At the GGA-PBE level, a 2D sheet of germanium selenide (+1.5% biaxial strain in its plane) shows a calculated Eg of 1.02 eV.
At the SevenNet-l3i5 (machine-learned potential) level, rhombohedral scandium aluminate (space group R3, rhombohedral) shows a formation energy from the elements of -3.15 eV per atom.
At the r²SCAN level, orthorhombic CoPt2NiAl4 (space group Amm2, orthorhombic) (+4.5% biaxial strain in the (001) plane) shows a density of electronic states g(E) within roughly 0.2 eV on either side of the Fermi level of 0.550 states/eV per atom, a total energy per atom referenced to zero strain of 45.59 meV/atom and an average in-plane stress (tensile positive) of 11.57 GPa.
At the MACE-MPA-0 (machine-learned potential) level, monoclinic ordered Hf0.625Ti0.375N (space group C2/m, monoclinic) shows a min. optical phonon freq. at Γ (imag. as negative) of 89.91 1/cm.
At the MACE-MPA-0 (machine-learned potential) level, rock-salt yttrium monoselenide (space group Fm-3m, cubic) (-1% biaxial strain in the (001) plane) shows an average volume per atom of 23.7 A^3/atom. As measured, unstrained YSe (Fm-3m) has a volume of 23.76 Å³/atom (diffraction).
According to PBE+D3(BJ), a 2D sheet of ordered SnSe1.5Te0.5 has an avg. NN distance rNN of 2.771 angstrom, a geometric thickness (center to center of the outermost atoms) of 9.570 angstrom, a length of lattice vector a of 3.873 angstrom and an average nearest-neighbor distance at the 6-coordinate Sn site of 2.787 angstrom.
According to GGA-PBE, orthorhombic SrFePd3C (space group Pnma, orthorhombic) has a net magnetization of 0.00 Bohr magnetons per atom.
According to SCAN, monoclinic ordered Si2.5Ge0.5Sb4 (space group Pm, monoclinic) (+3% uniaxial strain along [100], other dimensions held) (remark: doubtful) has a density of electronic states g(E) within roughly 0.4 eV on either side of the Fermi level of 0.301 states/eV per atom.
According to GGA-PBEsol, orthorhombic ScGe2BiO6 (space group Amm2, orthorhombic) has a density of electronic states g(E) within roughly 0.2 eV on either side of the Fermi level of 0.467 states/eV per atom.
According to PBE0, monoclinic CdHg5S6 (space group Pm, monoclinic) (-2.25% biaxial strain in the (001) plane) has a calculated lowest direct band-gap energy E_dir of 1.213 eV.
According to GGA-PBE, orthorhombic ordered Zr0.75Ti0.25O2 (space group Amm2, orthorhombic) (-1% uniaxial strain along [100]) has a calculated Eg of 2.73 eV.
At the GGA-PBE level, orthorhombic GaInAsSb (space group Pmm2, orthorhombic) (+2% uniaxial strain along [010]) shows a maximum distance from Ga to its first-shell neighbors of 2.699 angstrom and an avg. transverse strain εT of -0.492 %.
According to PBE+U, rhombohedral Eu3MnAg5 (space group R-3, rhombohedral) has an average volume per atom of 25.4 A^3/atom.
According to GGA-PBEsol, Cu2InAlO4 (space group R-3m) (+3% uniaxial strain along [0001]) has a calculated Eg of 0.48 eV.
At the rev-vdW-DF2 level, hexagonal In2NP (space group P-6m2, hexagonal) (remark: doubtful) shows a density of electronic states g(E) within roughly 0.2 eV on either side of the Fermi level of 0.205 states/eV per atom.
According to HSEsol, K2SiO3 (space group C2/c) (on the lattice of K2CO3) has a calculated lowest direct band-gap energy E_dir of 4.344 eV.
At the TPSS level, trigonal HfTi2C2N (space group P-3m1, trigonal) (remark: doubtful: it includes the strain energy of another functional's geometry) shows a formation energy from the elements of -1.29 eV per atom.
According to r²SCAN, Cd3HgZn2Se6 (space group Cm) (on the lattice of Cd3HgZn2S6) has a harmonic average of the effective mass of holes over crystal directions of 0.254 m₀.
At the GGA-PBE level, ThCr2Si2-type BaRu2As2 shows an average volume per atom of 21.8 A^3/atom.
According to DFT-LDA, cristobalite-like boron phosphate has a G_VRH of 62.21 GPa, a Young's modulus E in the Hill approximation of 139.8 GPa, a stiffness matrix element C11 of 148.3 GPa, a stiffness matrix element C12 of -35.06 GPa and a stiffness matrix element C13 of 51.92 GPa.
According to PET-MAD-S 1.6 (machine-learned potential), monoclinic ordered Ta0.5Nb0.5Al2 (space group P2, monoclinic) has a G_VRH of 30.58 GPa and a Young's modulus E in the Hill approximation of 84.55 GPa.
According to r²SCAN, orthorhombic SbGaS2Te (space group Imm2, orthorhombic) has a formation energy from the elements of -0.23 eV per atom.
According to GGA-PBE, tetragonal Co6Al2C (space group P4/mmm, tetragonal) has an average volume per atom of 10.7 A^3/atom.
According to GGA-PBEsol, trigonal CdSn3O4 (space group P3m1, trigonal) has a formation energy from the elements of -1.09 eV per atom.
At the r2SCAN+SOC level, tetragonal ordered Hf0.5Ti0.5O2 (space group P-4m2, tetragonal) shows a min. optical phonon freq. at Γ (imag. as negative) of -138.2 1/cm.
At the GGA-PBE level, trigonal MgCd2ZnO4 (space group P3m1, trigonal) (-1.5% biaxial strain in the (11-20) plane) shows a conduction-band effective mass of 0.12 m₀.
According to GGA-PBEsol, monoclinic Sc4InGaN6 (space group Pm, monoclinic) has an incompressibility of 205 GPa.
At the GGA-PBE level, rhombohedral Li2TaNbO6 (space group R-3, rhombohedral) (remark: without LO-TO splitting) shows a highest-frequency Γ mode without LO–TO splitting of 867 1/cm.
According to DFT-LDA, full-Heusler Li2NaSb (space group Fm-3m, cubic) has a volumetric mass density of 3.584 g/cm³, an avg. NN distance rNN of 2.879 angstrom, a length of lattice vector a of 6.649 angstrom and an average nearest-neighbor distance at the 8-coordinate Sb site of 2.879 angstrom.
At the GGA-PBE level, orthorhombic W5Mo2 (space group Fmmm, orthorhombic) (-3% biaxial strain in the (001) plane) shows an average volume per atom of 15.5 A^3/atom.
According to GW (G0W0 from LDA), tetragonal PbTiO2Se (space group P4mm, tetragonal) has a calculated Eg of 1.86 eV.
At the GGA-PBEsol level, monoclinic PtNi3GeSi3 (space group Pm, monoclinic) (-1.2% biaxial strain in the (010) plane) shows a density of electronic states g(E) within roughly 0.2 eV on either side of the Fermi level of 0.297 states/eV per atom, a total energy per atom referenced to zero strain of 2.451 meV/atom and an average in-plane stress (tensile positive) of -2.591 GPa.